Q: What does PET-OMAD-S (machine-learned potential) give for NaLiTaNbO6 in R3 (-1.5% biaxial strain in the (11-20) plane)?
A: The mean atomic volume is 11.1 Å³ per atom.

Task: estimate the r2SCAN result for zinc-blende mercury telluride.
Answer: isotropic aggregate V_P 2.761 km/s, shear sound speed (polycrystalline) 1.343 km/s and elastic Debye temperature θ_D 136.6 K
Experiment gives it a longitudinal speed of sound of 2.76 km/s (298 K) and a Debye temperature of 141.5 K.

Q: What does PBE give for LiZn2 in P63/mmc?
A: The mean atomic volume is 16.0 Å³ per atom.

Q: What does r2SCAN give for GeTi3O8 in P312 (-1.5% uniaxial strain along [0001])?
A: The effective mass of electrons is 1.60 m_0.

Q: What does PBE give for rock-salt ZrN in Fm-3m?
A: The mean atomic volume is 12.1 Å³ per atom.
When it is measured, the volume is 11.99 Å³/atom (diffraction).

Task: estimate the PBE result for orthorhombic lanthanum tantalate ([100]–[010] shear strain: +2.4%).
Answer: theoretical smallest valence-to-conduction band gap at the same k-point 3.575 eV

Q: What does PBE give for orthorhombic perovskite lanthanum indate (-1.5% uniaxial strain parallel to [010])?
A: The longest O bond length in the first coordination shell is 2.498 angstrom and the average lateral strain is 0.472 %.

Task: estimate the PBE result for TaWSSe3 in No. 6.
Answer: density of electronic states g(E) within roughly 0.4 eV on either side of the Fermi level 0.326 states/eV per atom

Task: estimate the LDA result for Ga4As3Sb in No. 38.
Answer: mean atomic volume 23.5 Å³ per atom

Q: What does SevenNet-l3i5 (machine-learned potential) give for Co6GeSi5 in No. 25?
A: The mean atomic volume is 11.4 Å³ per atom.

Q: What does rev-vdW-DF2 give for NbWSe4 in No. 187?
A: The D_calc is 7.722 g/cm³, the mean nearest-neighbor separation is 2.576 angstrom, the lattice parameter a is 3.374 angstrom, the c lattice constant is 12.93 angstrom and the ⟨d_NN⟩ (Se site, 3-fold coordination) is 2.576 angstrom.

Task: estimate the PBE0 result for cadmium ferrite in No. 141.
Answer: magnetization M 0.00 Bohr magnetons per atom

Task: estimate the PBE+U result for Cs3RbV2F12 in P-4m2.
Answer: mean atomic volume 21.0 Å³ per atom

Task: estimate the BLYP result for CoPdB in No. 46.
Answer: density of electronic states g(E) within roughly 0.2 eV on either side of the Fermi level 0.915 states/eV per atom, DOS spin polarization near E_F -41.83 % and maximum local spin moment 0.824 μ_B

Task: estimate the PBE result for V3Mn3B in No. 227.
Answer: lattice parameter a 10.93 angstrom

Task: estimate the HSE06@PBE result for MgCd2ZnS4 in P3m1 (+0.8% uniaxial strain along [11-20]).
Answer: theoretical VBM–CBM gap 2.40 eV

Task: estimate the LDA result for Mg2HgIn2Pb in No. 6.
Answer: mean atomic volume 23.0 Å³ per atom

Task: estimate the EAM (force field) result for CoNiCu2 in P3m1.
Answer: B_0 141 GPa

Task: estimate the r2SCAN+rVV10 result for ScZn3C2 in P6/mmm (on the lattice of LaZn3C2) (remark: doubtful).
Answer: density of electronic states g(E) within roughly 0.2 eV on either side of the Fermi level 0.391 states/eV per atom

Task: estimate the LDA result for B2 YZn ((111) biaxial strain, ε = -2%).
Answer: mean atomic volume 20.4 Å³ per atom
When unstrained YZn (Pm-3m) is measured, the volume is 22.90 Å³/atom (diffraction).

Task: estimate the CHGNet 0.3.0 (machine-learned potential) result for Sn5S2Se3 in R-3m (-3% uniaxial strain along [100], other dimensions held).
Answer: E_strained − E_unstrained 3.574 meV atom⁻¹ and stress along the uniaxial loading direction (positive for tension) -1.333 GPa

Q: What does PBE give for Pb2HfTiO6 in No. 25?
A: The mean atomic volume is 13.9 Å³ per atom.

Task: estimate the PET-OMat-S (machine-learned potential) result for Y2CN in No. 166.
Answer: B_0 131 GPa

Q: What does CHGNet 0.3.0 (machine-learned potential) give for Ge2Si3 in No. 8?
A: The mean atomic volume is 21.7 Å³ per atom.

Q: What does PBEsol give for a sheet of TiBr3?
A: The work function φ is 4.89 eV.

Task: estimate the r2SCAN result for Ba2ZrTiO6 in No. 123 (under uniaxial strain of +3% in the [110] direction, other dimensions fixed).
Answer: theoretical VBM–CBM gap 2.10 eV
In the lab, unstrained Ba2ZrTiO6 (alloy, Pm-3m) shows a band gap of 3.3 eV (diffuse reflectance).

Q: What does SevenNet-l3i5 (machine-learned potential) give for Pr2AuO4 in No. 139?
A: The lowest zone-centre optic mode frequency (negative when imaginary) is -93.58 cm^-1.

Task: estimate the PBE+D3(BJ) result for W2Mo2S5Te3 in No. 8.
Answer: shortest Mo–X distance (X in the first shell) 2.403 angstrom and longest Mo bond length in the first coordination shell 2.732 angstrom

Task: estimate the HSE06@PBE result for Sn2ZnF6 in No. 71.
Answer: theoretical smallest valence-to-conduction band gap at the same k-point 4.545 eV

Q: What does HSE06@PBE give for SnBi2Sb2Te7 in P-3m1 (at 1 GPa) (remark: doubtful: the step to a band edge, which was taken from another method's bands, may not hold here)?
A: The theoretical smallest valence-to-conduction band gap at the same k-point is 0.241 eV.

Q: What does optB88-vdW give for TiZrS2Se2 in No. 164?
A: The theoretical VBM–CBM gap is 0.00 eV.

Q: What does r2SCAN give for rubidium trisulfide in No. 36?
A: The reciprocal of the direction-averaged inverse hole effective mass is 3.237 m_0.